rev-vdW-DF2 predicts that Zr2SnC MAX phase [P63/mmc, hexagonal] has an effective isotropic shear modulus μ of 84.2 GPa, a Young's modulus of a randomly oriented polycrystal of 209 GPa, an isotropic Poisson's ratio of 0.242, a second-order elastic constant C11 of 233 GPa, a second-order elastic constant C12 of 67.8 GPa and a second-order elastic constant C13 of 93.4 GPa. Experimentally, it has a Young's modulus of 178 GPa (211 MAX phase).

BLYP gives Be2SiO4 [R-3, rhombohedral] an effective isotropic shear modulus μ of 98.7 GPa, a Young's modulus of a randomly oriented polycrystal of 248 GPa, an isotropic Poisson's ratio of 0.257, a second-order elastic constant C11 of 306 GPa, a second-order elastic constant C12 of 122 GPa and a second-order elastic constant C13 of 79.0 GPa. As measured, it has a shear modulus of 98.9 GPa (phenacite, single crystal, 298 K, isotropic average), a C11 of 341.9 GPa (phenacite, single crystal, 298 K), a C12 of 148 GPa (phenacite, single crystal, 298 K) and a C13 of 136 GPa.

MS2 gives CsCl-type TlBr [Pm-3m] an effective isotropic shear modulus μ of 10.5 GPa, a Young's modulus of a randomly oriented polycrystal of 27.7 GPa, an isotropic Poisson's ratio of 0.315, a second-order elastic constant C11 of 41.9 GPa, a second-order elastic constant C12 of 16.4 GPa and a second-order elastic constant C13 of 16.4 GPa. As measured, it has a shear modulus of 8.7 GPa, a Young's modulus of 23 GPa, a Poisson's ratio of 0.32, a C11 of 37.6 GPa (cubic, single crystal, 298 K) and a C12 of 14.58 GPa (cubic, single crystal, 298 K).

revPBE predicts that altaite (PbTe) has an effective isotropic shear modulus μ of 22.5 GPa, a Young's modulus of a randomly oriented polycrystal of 55.7 GPa, an isotropic Poisson's ratio of 0.236, a second-order elastic constant C11 of 94.0 GPa, a second-order elastic constant C12 of 5.8 GPa and a second-order elastic constant C13 of 5.8 GPa. As measured, it has a shear modulus of 22 GPa (cubic, 293 K, polycrystal average from single-crystal data), a Young's modulus of 56 GPa (cubic, polycrystal, 293 K), a Poisson's ratio of 0.256 (isotropic average of measured elastic constants), a C11 of 108 GPa (NaCl structure, single crystal, 298 K, ultrasonic) and a C12 of 7 GPa (single crystal, 300 K).

optB86b-vdW gives Ca2CuO3 [Immm, orthorhombic] an effective isotropic shear modulus μ of 67.5 GPa, a Young's modulus of a randomly oriented polycrystal of 171 GPa, an isotropic Poisson's ratio of 0.264, a second-order elastic constant C11 of 185 GPa, a second-order elastic constant C12 of 35.7 GPa and a second-order elastic constant C13 of 48.4 GPa.

DFT (r2SCAN) gives inverse spinel CoFe2O4 [Imma, orthorhombic] an effective isotropic shear modulus μ of 70.1 GPa, a Young's modulus of a randomly oriented polycrystal of 188 GPa and an isotropic Poisson's ratio of 0.339. In experiments on CoFe2O4 (Fd-3m), the Poisson's ratio is 0.307 (polycrystal, 95% dense, ultrasonic longitudinal and transverse speeds).

DFT (PBE) gives InP an effective isotropic shear modulus μ of 31.2 GPa, a Young's modulus of a randomly oriented polycrystal of 79.7 GPa, an isotropic Poisson's ratio of 0.277, a second-order elastic constant C11 of 86.8 GPa, a second-order elastic constant C12 of 45.8 GPa and a second-order elastic constant C13 of 45.8 GPa. In the lab, it shows a shear modulus of 33 GPa, a Young's modulus of 89 GPa, a Poisson's ratio of 0.36, a C11 of 102.2 GPa (single crystal, 298 K) and a C12 of 57.6 GPa (cubic ZnS structure).

vdW-DF3-opt2 gives B2 MgAg an effective isotropic shear modulus μ of 29.4 GPa, a Young's modulus of a randomly oriented polycrystal of 77.2 GPa, an isotropic Poisson's ratio of 0.314, a second-order elastic constant C11 of 86.7 GPa, a second-order elastic constant C12 of 60.6 GPa and a second-order elastic constant C13 of 60.6 GPa. As measured, MgAg (Pm-3m) has a C11 of 84 GPa (B2, single crystal, 298 K) and a C12 of 59.3 GPa (beta', single crystal, 77 K).

rev-vdW-DF2 predicts that Tl3AsSe3 [R3m] has an effective isotropic shear modulus μ of 6.66 GPa, a Young's modulus of a randomly oriented polycrystal of 18.1 GPa, an isotropic Poisson's ratio of 0.362, a second-order elastic constant C11 of 29.6 GPa, a second-order elastic constant C12 of 16.4 GPa and a second-order elastic constant C13 of 18.5 GPa. Experiment gives Tl3AsSe3 (R3m) a C11 of 33.9 GPa (acoustic velocity).

DFT (r2SCAN) gives rocksalt HfN [Fm-3m, cubic] an effective isotropic shear modulus μ of 164 GPa, a Young's modulus of a randomly oriented polycrystal of 413 GPa, an isotropic Poisson's ratio of 0.257, a second-order elastic constant C11 of 610 GPa, a second-order elastic constant C12 of 120 GPa and a second-order elastic constant C13 of 120 GPa. As measured, it has a shear modulus of 141 GPa (isotropic average), a Young's modulus of 420 GPa (ceramic, 298 K, 5% porosity), a Poisson's ratio of 0.25 (cubic), a C11 of 679 GPa (295 K, neutron scattering) and a C12 of 119 GPa (rock salt).

hybrid DFT (HSE06) predicts that otavite (CdCO3) [R-3c, rhombohedral] has an effective isotropic shear modulus μ of 35.7 GPa, a Young's modulus of a randomly oriented polycrystal of 95.6 GPa, an isotropic Poisson's ratio of 0.341, a second-order elastic constant C11 of 184 GPa, a second-order elastic constant C12 of 93.1 GPa and a second-order elastic constant C13 of 73.6 GPa.

r2SCAN0 predicts that chalcopyrite CuGaSe2 [I-42d] has an effective isotropic shear modulus μ of 32.9 GPa, a Young's modulus of a randomly oriented polycrystal of 85.6 GPa, an isotropic Poisson's ratio of 0.299, a second-order elastic constant C11 of 97.6 GPa, a second-order elastic constant C12 of 55.4 GPa and a second-order elastic constant C13 of 57.9 GPa.

DFT (PBEsol) predicts that Bi2Ga4O9 [Pbam] has an effective isotropic shear modulus μ of 51.9 GPa, a Young's modulus of a randomly oriented polycrystal of 131 GPa, an isotropic Poisson's ratio of 0.266, a second-order elastic constant C11 of 125 GPa, a second-order elastic constant C12 of 69.0 GPa and a second-order elastic constant C13 of 55.2 GPa.

BLYP gives rocksalt HfC an effective isotropic shear modulus μ of 170 GPa, a Young's modulus of a randomly oriented polycrystal of 406 GPa, an isotropic Poisson's ratio of 0.193, a second-order elastic constant C11 of 451 GPa, a second-order elastic constant C12 of 105 GPa and a second-order elastic constant C13 of 105 GPa. Experimentally, HfC (Fm-3m) has a shear modulus of 179 GPa (ceramic, 298 K, self-bonded sintered compact), a Young's modulus of 424 GPa (rock salt), a Poisson's ratio of 0.18 (cubic), a C11 of 500 GPa (B1 NaCl, 298 K) and a C12 of 114 GPa (B1 NaCl, 298 K).

DFT (PBE) predicts that Mn3Al2Si3O12 [Ia-3d] has an effective isotropic shear modulus μ of 79.8 GPa, a Young's modulus of a randomly oriented polycrystal of 205 GPa, an isotropic Poisson's ratio of 0.283, a second-order elastic constant C11 of 268 GPa, a second-order elastic constant C12 of 102 GPa and a second-order elastic constant C13 of 102 GPa. Experimentally, it has a shear modulus of 96.3 GPa (spessartite, garnet, single crystal, 298 K, 95 mol% spessartite), a Poisson's ratio of 0.274 (garnet, single crystal, 298 K, Hill average of single-crystal constants, resonance), a C11 of 309.5 GPa (spessartite, garnet, single crystal, 298 K, 95 mol% spessartite) and a C12 of 113.5 GPa (spessartite, garnet, single crystal, 298 K, 95 mol% spessartite).

r2SCAN+D4 gives bcc Fe [Im-3m, cubic] an effective isotropic shear modulus μ of 67.9 GPa, a Young's modulus of a randomly oriented polycrystal of 181 GPa, an isotropic Poisson's ratio of 0.333, a second-order elastic constant C11 of 230 GPa, a second-order elastic constant C12 of 156 GPa and a second-order elastic constant C13 of 156 GPa. In experiments on it, the shear modulus is 81.6 GPa (bcc), the Young's modulus is 211.4 GPa (bcc), the Poisson's ratio is 0.28 (α, bcc), the C11 is 237 GPa (α, bcc, single crystal, 298 K) and the C12 is 141 GPa (α, single crystal).

r2SCAN+D3 predicts that Ca4GdO(BO3)3 [Cm, monoclinic] has an effective isotropic shear modulus μ of 43.5 GPa, a Young's modulus of a randomly oriented polycrystal of 115 GPa, an isotropic Poisson's ratio of 0.326, a second-order elastic constant C11 of 178 GPa, a second-order elastic constant C12 of 71.9 GPa and a second-order elastic constant C13 of 88.4 GPa.

RPBE gives orthoferrosilite (FeSiO3) an effective isotropic shear modulus μ of 33.5 GPa, a Young's modulus of a randomly oriented polycrystal of 88.6 GPa, an isotropic Poisson's ratio of 0.323, a second-order elastic constant C11 of 92.7 GPa, a second-order elastic constant C12 of 53.8 GPa and a second-order elastic constant C13 of 62.5 GPa. Experimentally, it has a shear modulus of 52 GPa (ferrosilite (orthorhombic pyroxene), single crystal, 298 K, isotropic average) and a Poisson's ratio of 0.28 (295 K, Voigt-Reuss-Hill average of measured elastic constants).

revPBE gives PbAlO(BO3) [Pnma] an effective isotropic shear modulus μ of 41.3 GPa, a Young's modulus of a randomly oriented polycrystal of 102 GPa, an isotropic Poisson's ratio of 0.237, a second-order elastic constant C11 of 63.1 GPa, a second-order elastic constant C12 of 27.4 GPa and a second-order elastic constant C13 of 61.0 GPa.

vdW-DF-cx gives YB6 [Pm-3m, cubic] an effective isotropic shear modulus μ of 74.1 GPa, a Young's modulus of a randomly oriented polycrystal of 195 GPa, an isotropic Poisson's ratio of 0.313, a second-order elastic constant C11 of 459 GPa, a second-order elastic constant C12 of 30.7 GPa and a second-order elastic constant C13 of 30.7 GPa. Experiment gives it a Young's modulus of 383 GPa.

revTPSS gives Th3P4-type La3S4 an effective isotropic shear modulus μ of 35.0 GPa, a Young's modulus of a randomly oriented polycrystal of 91.8 GPa, an isotropic Poisson's ratio of 0.313, a second-order elastic constant C11 of 128 GPa, a second-order elastic constant C12 of 58.2 GPa and a second-order elastic constant C13 of 58.2 GPa.

RPBE predicts that MnP-type CrAs has an effective isotropic shear modulus μ of 60.4 GPa, a Young's modulus of a randomly oriented polycrystal of 143 GPa, an isotropic Poisson's ratio of 0.184, a second-order elastic constant C11 of 136 GPa, a second-order elastic constant C12 of 50.2 GPa and a second-order elastic constant C13 of 45.5 GPa.

DFT-LDA gives brownmillerite Sr2Co2O5 [Ima2, orthorhombic] an effective isotropic shear modulus μ of 44.0 GPa, a Young's modulus of a randomly oriented polycrystal of 118 GPa, an isotropic Poisson's ratio of 0.346, a second-order elastic constant C11 of 134 GPa, a second-order elastic constant C12 of 117 GPa and a second-order elastic constant C13 of 104 GPa.

hybrid DFT (HSE06) predicts that Hf2SnC MAX phase [P63/mmc] has an effective isotropic shear modulus μ of 92.3 GPa, a Young's modulus of a randomly oriented polycrystal of 229 GPa, an isotropic Poisson's ratio of 0.243, a second-order elastic constant C11 of 262 GPa, a second-order elastic constant C12 of 69.9 GPa and a second-order elastic constant C13 of 105 GPa. As measured, it has a Young's modulus of 237 GPa (211 MAX phase).